Simulation summary

Calculations on Ba$_{6}$InPd [#12] with r2SCAN+rVV10 yield an ω$_{p}$ of 1.59 eV, a Fermi-surface rms average of v$_{F}$ of 2.54 ×10⁵ m/s, an interconnect figure of merit ρλ of 53.8 ×10⁻¹⁶ Ω m², a minimum plasma energy ħω_p of 1.40 eV, a ħω_p (max) of 1.80 eV and a resistivity–mean free path product along the best axis of 43.2 ×10⁻¹⁶ Ω m². With r2SCAN, we obtain for CaGe$_{2}$Pd$_{3}$ [#12] an ω$_{p}$ of 3.23 eV, a Fermi-surface rms average of v$_{F}$ of 4.16 ×10⁵ m/s, an interconnect figure of merit ρλ of 20.9 ×10⁻¹⁶ Ω m², a minimum plasma energy ħω_p of 2.11 eV, a ħω_p (max) of 3.84 eV and a resistivity–mean free path product along the best axis of 14.9 ×10⁻¹⁶ Ω m². Calculations on FeIr [I41/amd] with r2SCAN yield an ω$_{p}$ of 3.93 eV, a Fermi-surface rms average of v$_{F}$ of 3.38 ×10⁵ m/s, an interconnect figure of merit ρλ of 12.1 ×10⁻¹⁶ Ω m², a minimum plasma energy ħω_p of 3.69 eV, a ħω_p (max) of 4.35 eV and a resistivity–mean free path product along the best axis of 11.4 ×10⁻¹⁶ Ω m². Calculations on Mn$_{3}$Pd$_{4}$Sn [#139] with r2SCAN yield an ω$_{p}$ of 3.45 eV, a Fermi-surface rms average of v$_{F}$ of 4.78 ×10⁵ m/s, an interconnect figure of merit ρλ of 21.6 ×10⁻¹⁶ Ω m², a minimum plasma energy ħω_p of 3.03 eV, a ħω_p (max) of 3.65 eV and a resistivity–mean free path product along the best axis of 19.5 ×10⁻¹⁶ Ω m². With r2SCAN, we obtain for CuFeSe4 [P21/c] an ω$_{p}$ of 2.30 eV, a Fermi-surface rms average of v$_{F}$ of 2.85 ×10⁵ m/s, an interconnect figure of merit ρλ of 29.1 ×10⁻¹⁶ Ω m², a minimum plasma energy ħω_p of 2.09 eV, a ħω_p (max) of 2.43 eV and a resistivity–mean free path product along the best axis of 26.1 ×10⁻¹⁶ Ω m². With r2SCAN, we obtain for AgOZr$_{3}$ [#221] an ω$_{p}$ of 3.67 eV, a Fermi-surface rms average of v$_{F}$ of 3.39 ×10⁵ m/s, an interconnect figure of merit ρλ of 13.7 ×10⁻¹⁶ Ω m² and a transport spin polarisation of -24 %. With r2SCAN, we obtain for Mg8RhIr2 [Immm] an ω$_{p}$ of 4.38 eV, a Fermi-surface rms average of v$_{F}$ of 5.77 ×10⁵ m/s, an interconnect figure of merit ρλ of 15.7 ×10⁻¹⁶ Ω m², a minimum plasma energy ħω_p of 3.35 eV, a ħω_p (max) of 5.08 eV and a resistivity–mean free path product along the best axis of 12.5 ×10⁻¹⁶ Ω m². Calculations on La$_{6}$PdPt$_{2}$Ru [#146] with r2SCAN yield an ω$_{p}$ of 2.08 eV, a Fermi-surface rms average of v$_{F}$ of 2.49 ×10⁵ m/s, an interconnect figure of merit ρλ of 31.9 ×10⁻¹⁶ Ω m², a minimum plasma energy ħω_p of 2.01 eV, a ħω_p (max) of 2.22 eV and a resistivity–mean free path product along the best axis of 26.9 ×10⁻¹⁶ Ω m². Calculations on Ti [#69] with r2SCAN yield an ω$_{p}$ of 4.75 eV, a Fermi-surface rms average of v$_{F}$ of 3.69 ×10⁵ m/s, an interconnect figure of merit ρλ of 8.39 ×10⁻¹⁶ Ω m², a minimum plasma energy ħω_p of 4.36 eV, a ħω_p (max) of 5.25 eV and a resistivity–mean free path product along the best axis of 6.76 ×10⁻¹⁶ Ω m². In experiments on Ti (P63/mmc), the plasma energy is 2.52 eV (Drude fit by eye to infrared optical constants). Calculations on Ni$_{3}$S$_{4}$ [#12] with r2SCAN yield an ω$_{p}$ of 3.15 eV, a Fermi-surface rms average of v$_{F}$ of 3.41 ×10⁵ m/s, an interconnect figure of merit ρλ of 18.1 ×10⁻¹⁶ Ω m², a minimum plasma energy ħω_p of 2.99 eV, a ħω_p (max) of 3.28 eV and a resistivity–mean free path product along the best axis of 16.6 ×10⁻¹⁶ Ω m². Calculations on Bi$_{7}$In$_{12}$Sn$_{2}$ [#174] with r2SCAN+rVV10 yield an ω$_{p}$ of 4.37 eV, a Fermi-surface rms average of v$_{F}$ of 6.86 ×10⁵ m/s, an interconnect figure of merit ρλ of 19.8 ×10⁻¹⁶ Ω m², a minimum plasma energy ħω_p of 3.51 eV, a ħω_p (max) of 5.73 eV and a resistivity–mean free path product along the best axis of 11.9 ×10⁻¹⁶ Ω m². Calculations on Au$_{6}$GaInSr$_{2}$ [#12] with r2SCAN yield an ω$_{p}$ of 4.12 eV, a Fermi-surface rms average of v$_{F}$ of 6.37 ×10⁵ m/s, an interconnect figure of merit ρλ of 20.1 ×10⁻¹⁶ Ω m², a minimum plasma energy ħω_p of 2.87 eV, a ħω_p (max) of 4.87 eV and a resistivity–mean free path product along the best axis of 15.1 ×10⁻¹⁶ Ω m². With r2SCAN, we obtain for CrRuAs2 [Pmn21] an ω$_{p}$ of 2.85 eV, a Fermi-surface rms average of v$_{F}$ of 3.63 ×10⁵ m/s, an interconnect figure of merit ρλ of 23.2 ×10⁻¹⁶ Ω m², a minimum plasma energy ħω_p of 2.33 eV, a ħω_p (max) of 3.43 eV and a resistivity–mean free path product along the best axis of 16.0 ×10⁻¹⁶ Ω m². Calculations on Ga$_{2}$OY$_{4}$ [#11] with r2SCAN yield an ω$_{p}$ of 1.93 eV, a Fermi-surface rms average of v$_{F}$ of 3.26 ×10⁵ m/s, an interconnect figure of merit ρλ of 46.1 ×10⁻¹⁶ Ω m², a minimum plasma energy ħω_p of 1.32 eV, a ħω_p (max) of 2.60 eV and a resistivity–mean free path product along the best axis of 27.7 ×10⁻¹⁶ Ω m². Calculations on Ca8Rh2Ir [Cm] with r2SCAN yield an ω$_{p}$ of 2.49 eV, a Fermi-surface rms average of v$_{F}$ of 3.83 ×10⁵ m/s, an interconnect figure of merit ρλ of 32.0 ×10⁻¹⁶ Ω m², a minimum plasma energy ħω_p of 2.13 eV, a ħω_p (max) of 3.06 eV and a resistivity–mean free path product along the best axis of 22.8 ×10⁻¹⁶ Ω m². With r2SCAN, we obtain for Au$_{2}$La$_{7}$Pt$_{2}$ [#44] an ω$_{p}$ of 1.89 eV, a Fermi-surface rms average of v$_{F}$ of 2.09 ×10⁵ m/s, an interconnect figure of merit ρλ of 31.0 ×10⁻¹⁶ Ω m², a minimum plasma energy ħω_p of 1.60 eV, a ħω_p (max) of 2.29 eV and a resistivity–mean free path product along the best axis of 21.8 ×10⁻¹⁶ Ω m².